Relaxed structures from a DFT study of Pd on Dy's site in Dy2O3 (Ia-3)

They can include metastable forms and reference structures, such as a clean host or a free molecule. Learned potentials proposed many of the starting structures, and made any amorphous part.

A periodic cell (Dy31O48Pd, charge -2, net moment 1 μB), relaxed in HSE06:
80
Lattice="0 0 -10.5989 0 10.5989 0 10.5989 0 0" pbc="T T T"
Dy 7.97 7.636 -10.597
Dy 2.641 8.288 -10.59
O 6.769 3.932 -9.565
O 1.496 6.653 -9.562
O 3.798 1.378 -9.546
O 9.027 9.222 -9.496
O 1.052 3.806 -9.219
O 6.351 6.795 -9.232
O 4.298 9.114 -9.217
O 6.619 1.027 -9.101
O 3.926 4.258 -9.099
O 9.225 6.33 -9.113
O 1.423 9.494 -9.069
O 9.28 1.796 -9.027
Dy 5.294 2.644 -8.292
Dy 10.586 8.007 -8.334
Dy 8.311 0.055 -7.988
Dy 2.302 5.305 -7.957
Dy 7.614 5.281 -7.966
Dy 2.971 10.593 -7.974
Dy 10.588 2.66 -7.595
Dy 5.322 7.968 -7.614
O 1.375 1.052 -6.796
O 9.221 4.274 -6.77
O 3.94 6.346 -6.814
O 6.682 9.575 -6.796
O 4.254 1.508 -6.66
O 6.345 3.798 -6.666
O 1.032 6.804 -6.69
O 9.562 9.113 -6.672
O 6.804 6.663 -6.353
O 3.812 9.225 -6.354
O 9.11 1.377 -6.265
O 1.521 3.951 -6.323
Dy 5.298 -0.001 -5.302
Dy 10.597 0 -5.301
Dy 2.639 2.296 -5.286
Dy 7.958 2.99 -5.279
Dy 5.298 5.299 -5.302
Dy 10.597 5.299 -5.302
Dy 2.639 7.608 -5.323
Dy 7.958 8.302 -5.319
O 6.783 1.372 -4.251
O 9.075 6.647 -4.28
O 1.485 9.222 -4.339
O 3.792 3.934 -4.25
O 1.035 1.486 -3.931
O 9.566 3.795 -3.914
O 4.252 6.799 -3.938
O 6.343 9.09 -3.943
O 3.915 1.024 -3.808
O 6.656 4.252 -3.791
O 1.375 6.324 -3.834
O 9.221 9.546 -3.808
Dy 5.275 2.631 -2.99
Dy 0.009 7.938 -3.008
Dy 7.626 0.007 -2.63
Dy 2.982 5.318 -2.638
Dy 8.294 5.292 -2.647
Dy 2.285 10.542 -2.616
Dy 0.008 2.59 -2.27
Dy 5.301 7.954 -2.312
O 1.316 8.803 -1.576
O 9.174 1.103 -1.534
O 1.371 4.267 -1.491
O 6.671 6.341 -1.505
O 3.978 9.572 -1.502
O 6.298 1.484 -1.387
O 4.245 3.802 -1.372
O 9.543 6.793 -1.385
O 1.57 1.376 -1.108
O 6.798 9.22 -1.059
O 9.101 3.946 -1.041
O 3.828 6.665 -1.039
Dy 5.299 -0.001 -0.002
Pd 10.597 -0.001 -0.003
Dy 7.955 2.31 -0.015
Dy 2.626 2.963 -0.006
Dy -0.001 5.299 -0.003
Dy 5.298 5.299 -0.003

A periodic cell (Dy31O48Pd, charge -3), relaxed in HSE06:
80
Lattice="0 0 -10.5989 0 10.5989 0 10.5989 0 0" pbc="T T T"
Dy 2.633 2.973 -10.564
Dy 7.945 7.604 -10.596
Dy 2.607 8.313 -10.557
Pd 1.194 0.256 -10.242
O 3.928 1.445 -9.559
O 6.787 3.917 -9.578
O 1.481 6.646 -9.557
O 8.878 9.066 -9.354
O 1.05 3.835 -9.216
O 6.324 6.77 -9.229
O 4.306 9.127 -9.22
O 6.656 1.012 -9.119
O 9.344 1.695 -9.102
O 3.943 4.275 -9.076
O 9.201 6.251 -9.131
O 1.427 9.349 -8.817
Dy 5.34 2.64 -8.304
Dy 10.51 7.943 -8.287
Dy 8.314 0.025 -7.999
Dy 2.992 0.051 -8.003
Dy 2.296 5.308 -7.958
Dy 7.604 5.264 -7.968
Dy 0.011 2.605 -7.648
Dy 5.316 7.972 -7.617
O 1.393 1.047 -6.765
O 9.226 4.24 -6.797
O 3.935 6.349 -6.809
O 6.669 9.572 -6.785
O 4.266 1.523 -6.66
O 6.356 3.799 -6.652
O 1.018 6.769 -6.674
O 9.555 9.088 -6.622
O 6.798 6.662 -6.356
O 3.81 9.224 -6.355
O 9.121 1.371 -6.282
O 1.52 3.934 -6.336
Dy 2.629 2.291 -5.285
Dy 7.965 2.975 -5.285
Dy 5.293 5.296 -5.302
Dy 10.595 5.274 -5.316
Dy 2.63 7.61 -5.339
Dy 7.945 8.296 -5.306
Dy 0.001 10.591 -5.303
Dy 5.279 10.592 -5.306
O 6.762 1.371 -4.274
O 3.787 3.937 -4.251
O 9.066 6.632 -4.29
O 1.486 9.211 -4.324
O 6.317 9.078 -3.955
O 1.026 1.482 -3.949
O 9.555 3.808 -3.932
O 4.243 6.804 -3.944
O 3.902 1.017 -3.806
O 6.651 4.243 -3.797
O 1.37 6.314 -3.843
O 9.212 9.531 -3.803
Dy 5.261 2.627 -2.99
Dy -0.001 7.927 -3.016
Dy 7.61 0.01 -2.655
Dy 2.979 5.321 -2.629
Dy 8.283 5.288 -2.649
Dy 2.275 10.522 -2.598
Dy 0 2.623 -2.307
Dy 5.293 7.95 -2.31
O 9.089 1.231 -1.71
O 1.378 4.309 -1.485
O 6.643 6.314 -1.523
O 1.252 8.803 -1.546
O 3.982 9.554 -1.528
O 6.275 1.477 -1.395
O 4.245 3.812 -1.375
O 9.526 6.794 -1.399
O 1.636 1.512 -1.238
O 6.808 9.209 -1.072
O 9.101 3.967 -1.041
O 3.811 6.677 -1.026
Dy 7.991 2.28 -0.049
Dy 0.003 5.309 -0.018
Dy 5.29 5.289 -0.005
Dy 5.303 10.596 -0.016

A periodic cell (Dy31O48Pd, charge +3, net moment 2 μB), relaxed in HSE06 with forces of up to 0.11 eV/Å left:
80
Lattice="0 0 -10.5989 0 10.5989 0 10.5989 0 0" pbc="T T T"
Dy 7.99 2.276 -10.561
Dy 0 5.299 -10.59
Dy 5.29 5.29 -10.586
Dy 5.303 10.589 -10.583
Dy 2.636 2.97 -10.55
O 9.248 9.409 -9.903
O 3.835 1.371 -9.569
O 6.827 3.921 -9.561
O 1.514 6.708 -9.56
O 9.717 1.342 -9.324
O 1.237 9.715 -9.253
O 1.046 3.832 -9.211
O 6.341 6.803 -9.243
O 4.18 9.104 -9.239
O 6.714 1.035 -9.101
O 3.92 4.228 -9.113
O 9.236 6.466 -9.102
Dy 5.321 2.65 -8.286
Dy 0.078 7.929 -8.279
Dy 2.976 0.029 -7.974
Dy 7.627 5.313 -7.96
Dy 8.305 0.019 -7.924
Dy 2.337 5.309 -7.947
Dy 0.033 2.643 -7.637
Dy 5.272 7.962 -7.625
O 1.355 1.025 -6.794
O 9.255 4.242 -6.83
O 3.937 6.347 -6.774
O 9.54 9.103 -6.763
O 6.662 9.577 -6.808
O 4.233 1.483 -6.687
O 6.355 3.814 -6.676
O 1.053 6.821 -6.681
O 9.093 1.365 -6.402
O 6.793 6.68 -6.359
O 1.527 3.923 -6.335
O 3.777 9.243 -6.345
Dy 5.303 0.007 -5.306
Dy 2.593 2.242 -5.338
Dy 7.952 2.979 -5.321
Dy 5.377 5.346 -5.329
Dy 10.595 5.292 -5.292
Dy 2.661 7.611 -5.271
Dy 7.94 8.289 -5.325
Dy 10.595 10.578 -5.305
O 3.707 3.929 -4.274
O 9.095 6.671 -4.263
O 6.836 1.343 -4.231
O 1.51 9.236 -4.187
O 1.015 1.476 -3.896
O 9.551 3.776 -3.923
O 4.243 6.734 -3.904
O 6.341 9.097 -3.914
O 9.22 9.542 -3.853
O 3.913 1.184 -3.758
O 6.65 4.237 -3.806
O 1.353 6.356 -3.776
Dy 10.55 7.95 -2.984
Dy 5.41 2.618 -2.907
Dy 8.291 5.276 -2.668
Dy 2.252 0.031 -2.624
Dy 2.943 5.338 -2.565
Dy 7.645 10.536 -2.65
Dy 10.569 2.644 -2.282
Dy 5.281 7.94 -2.313
O 1.357 4.187 -1.476
O 6.665 6.333 -1.503
O 3.902 9.576 -1.525
O 9.347 0.889 -1.372
O 6.435 1.478 -1.359
O 4.229 3.79 -1.397
O 9.556 6.753 -1.388
O 0.864 9.27 -1.297
O 9.099 3.891 -1.04
O 3.769 6.697 -1.024
O 6.815 9.213 -1.009
O 1.336 1.251 -0.827
Dy 7.917 7.536 -0.074
Pd 10.594 0.02 -0.036
Dy 2.612 8.35 -0.029

A periodic cell (Dy31O48Pd, charge -1), relaxed in HSE06 with forces of up to 0.15 eV/Å left:
80
Lattice="0 0 -10.5989 0 10.5989 0 10.5989 0 0" pbc="T T T"
Dy 8.041 2.233 -10.583
Dy 7.933 7.574 -10.593
O 3.827 1.38 -9.55
O 6.838 3.896 -9.568
O 1.485 6.709 -9.564
O 9.657 1.343 -9.267
O 8.784 8.992 -9.268
O 1.056 3.806 -9.23
O 6.323 6.763 -9.223
O 4.213 9.104 -9.238
O 1.255 9.636 -9.172
O 6.69 1.037 -9.1
O 3.966 4.28 -9.069
O 9.236 6.26 -9.108
Dy 5.323 2.647 -8.296
Dy 10.535 7.982 -8.325
Dy 2.957 0.014 -7.982
Dy 2.303 5.325 -7.963
Dy 7.616 5.277 -7.955
Dy 8.289 10.568 -7.939
Dy 0.022 2.611 -7.642
Dy 5.305 7.953 -7.621
O 1.386 1.047 -6.799
O 9.242 4.232 -6.8
O 3.934 6.351 -6.798
O 6.663 9.546 -6.767
O 4.257 1.484 -6.692
O 6.358 3.782 -6.658
O 1.031 6.801 -6.686
O 9.583 9.086 -6.613
O 1.508 3.928 -6.365
O 3.788 9.239 -6.364
O 9.129 1.38 -6.344
O 6.803 6.665 -6.347
Dy 2.66 2.314 -5.31
Dy 7.983 2.977 -5.287
Dy 0.01 5.295 -5.301
Dy 5.309 5.297 -5.301
Dy 2.635 7.615 -5.313
Dy 7.958 8.279 -5.289
Dy 0.01 10.596 -5.299
Dy 5.309 10.595 -5.299
O 3.816 3.928 -4.254
O 1.489 9.211 -4.255
O 6.831 1.353 -4.236
O 9.112 6.664 -4.236
O 1.037 1.507 -3.984
O 9.587 3.791 -3.915
O 4.26 6.81 -3.942
O 6.361 9.108 -3.907
O 3.954 1.048 -3.831
O 6.685 4.242 -3.803
O 1.375 6.361 -3.8
O 9.232 9.545 -3.801
Dy 5.314 2.639 -2.98
Dy 10.595 7.981 -2.957
Dy 2.327 0.025 -2.66
Dy 3 5.315 -2.646
Dy 8.315 5.267 -2.638
Dy 7.661 10.577 -2.618
Dy 0.081 2.61 -2.276
Dy 5.294 7.946 -2.304
O 1.381 4.329 -1.494
O 6.651 6.311 -1.529
O 3.927 9.555 -1.499
O 9.365 0.951 -1.426
O 6.404 1.487 -1.363
O 4.294 3.828 -1.379
O 9.562 6.786 -1.37
O 1.828 1.596 -1.324
O 0.956 9.254 -1.331
O 9.132 3.883 -1.037
O 3.78 6.696 -1.032
O 6.79 9.211 -1.049
Dy 2.685 3.018 -0.007
Dy 0.01 5.296 -0.001
Dy 5.308 5.295 0
Dy 2.574 8.358 -0.018
Pd 0.009 10.596 0.001
Dy 5.31 10.595 0

A periodic cell (Dy31O48Pd, charge +3), relaxed in DD-RSH-CAM with forces of up to 0.15 eV/Å left:
80
Lattice="0 0 -10.5989 0 10.5989 0 10.5989 0 0" pbc="T T T"
Pd 10.411 0.193 -10.589
Dy 2.625 2.992 -10.561
Dy 2.915 8.109 -10.555
O 1.221 9.623 -9.766
O 9.19 9.45 -9.709
O 3.811 1.378 -9.568
O 6.813 3.932 -9.54
O 1.514 6.716 -9.536
O 9.639 1.474 -9.362
O 6.33 6.819 -9.255
O 1.036 3.846 -9.221
O 4.228 9.114 -9.18
O 6.68 1.066 -9.109
O 3.92 4.26 -9.127
O 9.223 6.449 -9.106
Dy 5.309 2.683 -8.287
Dy 10.583 7.936 -8.349
Dy 8.286 0.015 -7.95
Dy 3.079 0.075 -7.916
Dy 2.322 5.309 -7.934
Dy 7.615 5.321 -7.949
Dy 0.043 2.653 -7.622
Dy 5.308 7.934 -7.582
O 1.372 0.954 -6.847
O 9.242 4.239 -6.842
O 3.913 6.365 -6.776
O 6.683 9.564 -6.809
O 4.247 1.476 -6.685
O 6.354 3.813 -6.683
O 1.029 6.837 -6.695
O 9.582 9.119 -6.734
O 9.138 1.365 -6.392
O 1.496 3.89 -6.364
O 6.801 6.676 -6.346
O 3.78 9.247 -6.33
Dy 2.649 2.302 -5.287
Dy 7.951 2.978 -5.325
Dy 0.004 5.273 -5.335
Dy 5.298 5.29 -5.307
Dy 2.644 7.621 -5.269
Dy 7.956 8.298 -5.343
Dy 0.01 10.594 -5.28
Dy 5.313 10.589 -5.284
O 6.815 1.352 -4.253
O 3.809 3.892 -4.273
O 9.127 6.681 -4.269
O 1.5 9.218 -4.007
O 1.058 1.494 -3.89
O 9.549 3.792 -3.943
O 4.232 6.77 -3.936
O 6.371 9.098 -3.941
O 3.905 1.023 -3.761
O 6.678 4.249 -3.811
O 1.351 6.322 -3.813
O 9.24 9.54 -3.814
Dy 10.516 7.853 -3.051
Dy 5.319 2.646 -3
Dy 2.982 5.24 -2.683
Dy 8.279 5.284 -2.673
Dy 7.607 10.555 -2.659
Dy 2.331 0.074 -2.589
Dy 5.314 7.921 -2.364
Dy 10.563 2.667 -2.294
O 1.355 4.206 -1.498
O 6.71 6.368 -1.503
O 3.869 9.488 -1.474
O 6.379 1.485 -1.385
O 4.233 3.746 -1.376
O 9.582 6.825 -1.37
O 9.245 0.942 -1.34
O 9.088 3.925 -1.057
O 3.86 6.594 -1.096
O 6.749 9.228 -1.066
O 1.236 1.304 -0.88
O 0.985 9.25 -0.538
Dy 5.308 0.017 -0.011
Dy 7.903 2.326 -0.002
Dy 5.346 5.248 -0.034
Dy 10.597 5.302 -0.006
Dy 7.932 7.653 -0.045

A periodic cell (Dy31O48Pd, charge +2, net moment 1 μB), relaxed in DD-RSH-CAM with forces of up to 0.11 eV/Å left:
80
Lattice="0 0 -10.5989 0 10.5989 0 10.5989 0 0" pbc="T T T"
Dy 5.299 0.015 -10.591
Dy 7.959 2.271 -10.574
Dy 2.629 2.967 -10.557
Dy 2.682 8.312 -10.565
Pd 10.536 0.025 -10.547
O 9.223 9.363 -9.713
O 3.822 1.376 -9.553
O 6.814 3.922 -9.556
O 1.486 6.727 -9.565
O 9.752 1.343 -9.335
O 1.241 9.736 -9.261
O 1.034 3.835 -9.229
O 6.343 6.825 -9.246
O 4.188 9.106 -9.221
O 6.706 1.048 -9.1
O 3.908 4.245 -9.111
O 9.223 6.427 -9.119
Dy 5.309 2.668 -8.283
Dy 0.01 7.982 -8.322
Dy 2.962 0.05 -7.952
Dy 2.307 5.325 -7.951
Dy 7.611 5.32 -7.958
Dy 8.316 10.583 -7.96
Dy 0.045 2.645 -7.622
Dy 5.278 7.947 -7.609
O 1.372 1.044 -6.76
O 9.238 4.237 -6.832
O 3.909 6.359 -6.783
O 6.672 9.559 -6.821
O 4.236 1.502 -6.677
O 6.349 3.818 -6.676
O 1.035 6.827 -6.68
O 9.552 9.11 -6.703
O 9.109 1.371 -6.413
O 1.496 3.923 -6.37
O 6.778 6.682 -6.36
O 3.764 9.249 -6.349
Dy 5.304 0.005 -5.315
Dy 10.587 0.015 -5.297
Dy 2.655 2.335 -5.296
Dy 7.946 2.981 -5.322
Dy 5.295 5.303 -5.301
Dy 10.595 5.276 -5.321
Dy 2.647 7.615 -5.282
Dy 7.918 8.295 -5.329
O 9.088 6.665 -4.27
O 6.813 1.359 -4.243
O 3.813 3.924 -4.24
O 1.487 9.235 -4.119
O 1.046 1.511 -3.891
O 9.551 3.768 -3.918
O 4.231 6.782 -3.916
O 6.334 9.107 -3.921
O 3.919 1.051 -3.78
O 6.68 4.252 -3.809
O 1.348 6.333 -3.804
O 9.206 9.556 -3.84
Dy 10.512 7.898 -3.076
Dy 5.327 2.663 -2.981
Dy 2.336 0.083 -2.683
Dy 8.282 5.272 -2.659
Dy 2.97 5.273 -2.645
Dy 7.607 10.556 -2.64
Dy 10.56 2.61 -2.257
Dy 5.268 7.937 -2.315
O 1.354 4.168 -1.492
O 6.684 6.359 -1.5
O 3.833 9.55 -1.48
O 6.401 1.494 -1.364
O 4.231 3.774 -1.358
O 9.592 6.82 -1.38
O 9.305 0.859 -1.304
O 0.688 9.236 -1.186
O 9.092 3.897 -1.039
O 3.775 6.68 -1.032
O 6.74 9.223 -1.046
O 1.329 1.201 -0.885
Dy 5.297 5.291 0
Dy 10.594 5.3 0.001
Dy 7.939 7.631 -0.041

A periodic cell (Dy31O48Pd, charge +1), relaxed in DD-RSH-CAM:
80
Lattice="0 0 -10.5989 0 10.5989 0 10.5989 0 0" pbc="T T T"
Dy 7.977 2.255 -10.57
Dy 2.627 2.975 -10.554
Dy 10.589 5.301 -10.598
O 9.252 9.335 -9.743
O 3.827 1.383 -9.554
O 6.815 3.918 -9.557
O 1.488 6.718 -9.563
O 9.735 1.339 -9.333
O 1.254 9.747 -9.262
O 1.034 3.838 -9.217
O 6.348 6.823 -9.243
O 4.174 9.112 -9.233
O 6.706 1.037 -9.101
O 3.912 4.249 -9.099
O 9.224 6.417 -9.109
Dy 5.315 2.659 -8.287
Dy 0.018 7.988 -8.345
Dy 2.964 0.046 -7.962
Dy 7.61 5.319 -7.955
Dy 8.337 10.574 -7.985
Dy 2.301 5.326 -7.94
Dy 0.034 2.638 -7.624
Dy 5.271 7.957 -7.619
O 1.371 1.046 -6.761
O 9.235 4.243 -6.82
O 3.912 6.359 -6.784
O 6.673 9.559 -6.825
O 4.237 1.501 -6.676
O 6.348 3.815 -6.677
O 1.032 6.827 -6.681
O 9.553 9.102 -6.716
O 9.101 1.367 -6.414
O 1.49 3.924 -6.351
O 6.776 6.679 -6.358
O 3.768 9.246 -6.357
Dy 5.29 0.002 -5.299
Dy 10.589 0.001 -5.299
Dy 2.648 2.313 -5.274
Dy 7.945 2.981 -5.318
Dy 5.29 5.301 -5.299
Dy 10.589 5.301 -5.298
Dy 2.634 7.622 -5.281
Dy 7.931 8.29 -5.323
O 6.812 1.356 -4.24
O 3.804 3.923 -4.24
O 9.09 6.678 -4.247
O 1.479 9.235 -4.182
O 1.026 1.499 -3.882
O 9.547 3.775 -3.916
O 4.231 6.787 -3.921
O 6.342 9.101 -3.922
O 3.907 1.043 -3.773
O 6.668 4.242 -3.812
O 1.345 6.359 -3.777
O 9.208 9.557 -3.837
Dy 5.308 2.645 -2.978
Dy 10.544 7.964 -2.974
Dy 8.278 5.277 -2.657
Dy 2.244 0.029 -2.611
Dy 2.969 5.282 -2.643
Dy 7.615 10.556 -2.636
Dy 10.562 2.614 -2.252
Dy 5.266 7.943 -2.311
O 1.356 4.186 -1.488
O 6.667 6.353 -1.498
O 3.873 9.564 -1.498
O 6.406 1.491 -1.364
O 4.232 3.78 -1.354
O 9.546 6.763 -1.38
O 9.324 0.857 -1.337
O 0.844 9.263 -1.264
O 9.091 3.885 -1.035
O 3.764 6.684 -1.041
O 6.752 9.22 -1.043
O 1.327 1.266 -0.853
Dy 5.289 0.002 0
Pd 10.589 0.001 0
Dy 5.29 5.301 0.001
Dy 7.953 7.626 -0.044
Dy 2.603 8.348 -0.026

A periodic cell (Dy31O48Pd, net moment 1 μB), relaxed in DD-RSH-CAM:
80
Lattice="0 0 -10.5989 0 10.5989 0 10.5989 0 0" pbc="T T T"
Dy 2.617 2.967 -10.57
Dy 2.603 8.338 -10.576
O 9.243 9.306 -9.701
O 6.804 3.919 -9.563
O 1.494 6.668 -9.561
O 3.813 1.376 -9.55
O 9.684 1.38 -9.338
O 1.037 3.82 -9.218
O 6.353 6.812 -9.239
O 4.248 9.108 -9.23
O 6.706 1.04 -9.114
O 3.916 4.241 -9.101
O 9.219 6.389 -9.116
O 1.4 9.544 -9.058
Dy 5.314 2.648 -8.295
Dy 0.031 7.978 -8.317
Dy 7.613 5.308 -7.966
Dy 8.343 10.577 -8.01
Dy 2.98 0.01 -7.948
Dy 2.305 5.309 -7.944
Dy 0.021 2.628 -7.634
Dy 5.292 7.956 -7.614
O 1.374 1.051 -6.769
O 9.233 4.24 -6.819
O 3.917 6.356 -6.787
O 6.681 9.565 -6.824
O 4.253 1.514 -6.659
O 6.349 3.812 -6.678
O 1.04 6.802 -6.669
O 9.55 9.105 -6.7
O 9.099 1.365 -6.404
O 1.483 3.918 -6.351
O 6.788 6.67 -6.355
O 3.793 9.232 -6.339
Dy 5.29 0.002 -5.299
Dy 10.589 0.001 -5.299
Dy 2.643 2.308 -5.278
Dy 7.946 2.981 -5.313
Dy 5.29 5.301 -5.298
Dy 10.589 5.301 -5.299
Dy 2.634 7.621 -5.285
Dy 7.936 8.294 -5.319
O 6.787 1.37 -4.258
O 3.791 3.932 -4.243
O 9.097 6.684 -4.247
O 1.48 9.237 -4.193
O 1.029 1.496 -3.897
O 9.54 3.8 -3.929
O 4.23 6.79 -3.92
O 6.326 9.089 -3.938
O 3.898 1.038 -3.773
O 6.662 4.246 -3.81
O 1.346 6.362 -3.778
O 9.205 9.551 -3.829
Dy 5.287 2.646 -2.983
Dy 10.557 7.974 -2.963
Dy 8.274 5.294 -2.654
Dy 2.236 0.026 -2.587
Dy 2.966 5.294 -2.631
Dy 7.599 10.592 -2.649
Dy 10.549 2.624 -2.281
Dy 5.265 7.954 -2.303
O 9.179 1.059 -1.54
O 1.36 4.214 -1.482
O 6.664 6.361 -1.496
O 3.873 9.561 -1.484
O 6.331 1.494 -1.368
O 4.227 3.79 -1.359
O 9.543 6.782 -1.379
O 0.896 9.222 -1.259
O 9.086 3.934 -1.036
O 3.776 6.683 -1.034
O 6.766 9.226 -1.047
O 1.336 1.296 -0.897
Dy 5.289 0.002 0
Pd 10.589 0.002 0.001
Dy 7.976 2.265 -0.022
Dy 5.289 5.301 0.001
Dy 10.589 5.301 0.001
Dy 7.962 7.635 -0.028

A periodic cell (Dy31O48Pd, charge -1, net moment 2 μB), relaxed in DD-RSH-CAM:
80
Lattice="0 0 -10.5989 0 10.5989 0 10.5989 0 0" pbc="T T T"
Dy 7.998 2.272 -10.597
Dy 2.644 2.97 -10.596
O 6.81 3.918 -9.559
O 1.504 6.669 -9.561
O 3.823 1.375 -9.547
O 9.098 9.213 -9.549
O 9.56 1.505 -9.218
O 1.062 3.81 -9.221
O 6.359 6.793 -9.23
O 4.268 9.106 -9.227
O 6.682 1.035 -9.105
O 3.942 4.252 -9.095
O 9.235 6.337 -9.112
O 1.391 9.545 -9.09
Dy 5.318 2.642 -8.294
Dy 0.01 7.985 -8.324
Dy 2.984 -0.001 -7.965
Dy 2.314 5.306 -7.952
Dy 7.625 5.291 -7.959
Dy 8.333 10.595 -7.99
Dy 0.012 2.631 -7.625
Dy 5.312 7.956 -7.614
O 1.388 1.049 -6.785
O 9.24 4.246 -6.797
O 3.939 6.348 -6.797
O 6.688 9.555 -6.802
O 4.265 1.5 -6.666
O 6.36 3.799 -6.67
O 1.05 6.798 -6.678
O 9.569 9.101 -6.672
O 6.805 6.666 -6.353
O 9.12 1.368 -6.34
O 1.514 3.929 -6.344
O 3.81 9.227 -6.349
Dy 2.656 2.303 -5.291
Dy 7.969 2.981 -5.297
Dy 0.009 5.296 -5.3
Dy 5.309 5.296 -5.299
Dy 2.648 7.611 -5.302
Dy 7.961 8.289 -5.309
Dy 0.01 10.595 -5.3
Dy 5.309 10.595 -5.3
O 6.807 1.365 -4.25
O 9.104 6.663 -4.256
O 1.497 9.223 -4.259
O 3.812 3.926 -4.247
O 1.048 1.491 -3.927
O 9.568 3.794 -3.922
O 4.257 6.793 -3.93
O 6.353 9.091 -3.933
O 3.93 1.037 -3.798
O 6.679 4.244 -3.803
O 1.377 6.346 -3.802
O 9.229 9.543 -3.814
Dy 5.306 2.636 -2.985
Dy 0.006 7.961 -2.975
Dy 2.993 5.301 -2.64
Dy 8.304 5.286 -2.647
Dy 2.285 10.596 -2.61
Dy 7.633 10.592 -2.635
Dy 0.008 2.607 -2.276
Dy 5.299 7.949 -2.306
O 9.226 1.046 -1.509
O 1.382 4.255 -1.488
O 6.676 6.34 -1.504
O 3.936 9.557 -1.495
O 6.35 1.485 -1.372
O 4.259 3.798 -1.369
O 9.556 6.782 -1.379
O 1.058 9.086 -1.382
O 1.519 1.379 -1.051
O 6.794 9.217 -1.052
O 9.114 3.923 -1.038
O 3.807 6.674 -1.041
Dy 0.009 5.296 0
Dy 5.309 5.296 -0.001
Dy 7.973 7.622 -0.003
Dy 2.619 8.32 -0.002
Pd 0.009 10.595 -0.001
Dy 5.309 10.595 0

A periodic cell (Dy31O48Pd, charge -2, net moment 1 μB), relaxed in DD-RSH-CAM with forces of up to 0.11 eV/Å left:
80
Lattice="0 0 -10.5989 0 10.5989 0 10.5989 0 0" pbc="T T T"
Dy 7.969 7.637 -10.593
Dy 2.641 8.287 -10.59
O 6.767 3.932 -9.562
O 1.494 6.652 -9.56
O 3.8 1.379 -9.544
O 9.026 9.217 -9.489
O 1.054 3.806 -9.219
O 6.351 6.792 -9.23
O 4.297 9.114 -9.216
O 6.62 1.029 -9.103
O 3.924 4.255 -9.102
O 9.224 6.33 -9.115
O 1.426 9.486 -9.067
O 9.281 1.787 -9.029
Dy 5.294 2.644 -8.293
Dy 10.586 8.006 -8.332
Dy 8.307 0.05 -7.987
Dy 2.303 5.305 -7.957
Dy 7.614 5.281 -7.965
Dy 2.97 10.59 -7.975
Dy 10.585 2.66 -7.597
Dy 5.322 7.966 -7.614
O 1.376 1.054 -6.796
O 9.22 4.272 -6.768
O 3.938 6.348 -6.811
O 6.681 9.57 -6.791
O 4.251 1.505 -6.663
O 6.346 3.8 -6.668
O 1.035 6.801 -6.69
O 9.561 9.114 -6.671
O 6.802 6.665 -6.354
O 3.814 9.223 -6.355
O 9.112 1.377 -6.269
O 1.517 3.948 -6.327
Dy 5.298 -0.001 -5.302
Dy 10.597 0.001 -5.301
Dy 2.639 2.297 -5.287
Dy 7.957 2.989 -5.28
Dy 5.298 5.299 -5.302
Dy 10.597 5.3 -5.302
Dy 2.64 7.609 -5.322
Dy 7.958 8.301 -5.318
O 9.079 6.65 -4.276
O 1.483 9.222 -4.335
O 6.781 1.374 -4.25
O 3.794 3.933 -4.248
O 1.037 1.485 -3.932
O 9.562 3.798 -3.914
O 4.251 6.798 -3.936
O 6.346 9.093 -3.941
O 3.916 1.029 -3.812
O 6.658 4.251 -3.793
O 1.376 6.326 -3.836
O 9.22 9.544 -3.808
Dy 5.276 2.632 -2.99
Dy 0.011 7.938 -3.006
Dy 7.627 0.009 -2.629
Dy 2.982 5.318 -2.638
Dy 8.293 5.293 -2.646
Dy 2.29 10.547 -2.618
Dy 0.008 2.592 -2.273
Dy 5.301 7.955 -2.311
O 1.315 8.812 -1.575
O 9.171 1.111 -1.536
O 1.372 4.267 -1.49
O 6.673 6.344 -1.502
O 3.977 9.57 -1.5
O 6.299 1.483 -1.387
O 4.244 3.805 -1.374
O 9.541 6.793 -1.385
O 1.571 1.381 -1.116
O 6.797 9.219 -1.061
O 9.103 3.946 -1.043
O 3.83 6.666 -1.041
Dy 5.299 -0.001 -0.002
Pd 10.598 -0.001 -0.003
Dy 7.955 2.311 -0.015
Dy 2.627 2.962 -0.01
Dy -0.001 5.299 -0.003
Dy 5.298 5.299 -0.003
